{"compound": "Zn4Re2Te3O20", "space_group": "P-3", "method": "r²SCAN+rVV10", "V/N [A^3/atom]": 12.4}
{"compound": "nickel platinum germanide Ni6PtGe", "space_group": "P4/mmm", "method": "r2SCAN", "V/N [A^3/atom]": 11.5}
{"compound": "tantalum molybdenum selenide TaMoSe", "space_group": "P4/nmm", "method": "optB86b-vdW", "V/N [A^3/atom]": 18.3}
{"compound": "Sc2Co3Ga intermetallic", "space_group": "R-3m", "method": "r2SCAN", "V/N [A^3/atom]": 14.6}
{"compound": "magnesium palladium hafnium bromide Mg6Pd5HfBr36", "space_group": "C2", "method": "r2SCAN", "V/N [A^3/atom]": 29.9}
{"compound": "VTeO4Cl", "space_group": "P21", "method": "r²SCAN+D4", "V/N [A^3/atom]": 15.9}
{"compound": "sodium gallium telluride NaGaTe2", "space_group": "C2/c", "method": "r²SCAN+rVV10", "V/N [A^3/atom]": 31.1}
{"compound": "Li2SiTeSe2", "space_group": "Cmc21", "method": "r²SCAN+rVV10", "V/N [A^3/atom]": 24.8}
{"compound": "LiZn6RuMo16O56", "space_group": "P1", "method": "r2SCAN", "V/N [A^3/atom]": 18.0}
{"compound": "actinium indium nitride Ac3InN", "space_group": "Pm-3m", "method": "r2SCAN", "V/N [A^3/atom]": 30.8}
{"compound": "Ti4N5H", "space_group": "I4", "method": "r2SCAN", "V/N [A^3/atom]": 9.3}
{"compound": "CoPt2Al6 intermetallic", "space_group": "Immm", "method": "r2SCAN", "V/N [A^3/atom]": 16.3}
{"compound": "MoO3", "space_group": "Pcca", "method": "r2SCAN", "V/N [A^3/atom]": 14.2, "expt.": "MoO3 (Pnma): volume = 12.69 Å³/atom (diffraction)"}
{"compound": "barium oxide Ba6O", "space_group": "R-3", "method": "r²SCAN+rVV10", "V/N [A^3/atom]": 49.5}
{"compound": "magnesium indium phosphide Mg3In2P4", "space_group": "P-42c", "method": "r2SCAN", "V/N [A^3/atom]": 23.6}
{"compound": "PbSe2O5", "space_group": "P21/c", "method": "r²SCAN+rVV10", "V/N [A^3/atom]": 15.3, "expt.": "volume = 15.58 Å³/atom (295 K, diffraction)"}
{"compound": "BiAsO3", "space_group": "P21/c", "method": "r²SCAN+D4", "V/N [A^3/atom]": 16.8}
{"compound": "nickel iridium phosphide NiIrP", "space_group": "P4/nmm", "method": "r2SCAN", "V/N [A^3/atom]": 13.2}
{"compound": "MgSiSeS2", "space_group": "Cmc21", "method": "rev-vdW-DF2", "V/N [A^3/atom]": 21.7}
{"compound": "CaAgZnAs2", "space_group": "P3m1", "method": "r2SCAN", "V/N [A^3/atom]": 21.6}
{"compound": "strontium vanadium oxide Sr5V3O13", "space_group": "P63/m", "method": "HSE06", "V/N [A^3/atom]": 15.6}
{"compound": "BaLa2SnOSe", "space_group": "P4/nmm", "method": "r²SCAN+rVV10", "V/N [A^3/atom]": 29.7}
{"compound": "ordered LiMg0.5Cd0.5AlP2", "space_group": "I-4", "method": "r2SCAN", "V/N [A^3/atom]": 19.2}
{"compound": "cesium magnesium zinc antimonide Cs3Mg2ZnSb3", "space_group": "Pmmn", "method": "HSE06+D3", "V/N [A^3/atom]": 32.5}
{"compound": "ordered CaHf0.5Ti0.5O3", "space_group": "R-3", "method": "r2SCAN", "V/N [A^3/atom]": 12.8}
{"compound": "CuMg23Mo7ReN32", "space_group": "Cm", "method": "r²SCANh", "V/N [A^3/atom]": 12.7}
{"compound": "Sc5Al3 intermetallic", "space_group": "P63/mcm", "method": "r2SCAN", "V/N [A^3/atom]": 22.0}
{"compound": "TbH2Cl", "space_group": "R-3m", "method": "HSE06+D3", "V/N [A^3/atom]": 14.0}
{"compound": "LaMn2SiN", "space_group": "Cmcm", "method": "r2SCAN", "V/N [A^3/atom]": 16.0}
{"compound": "Pt3AuSb8", "space_group": "R-3", "method": "r²SCAN+rVV10", "V/N [A^3/atom]": 23.2}
{"compound": "TaRu8Rh19 intermetallic", "space_group": "P3m1", "method": "r2SCAN", "V/N [A^3/atom]": 13.8}
{"compound": "thallium silver oxide TlAgO2", "space_group": "R-3m", "method": "r2SCAN", "V/N [A^3/atom]": 16.3}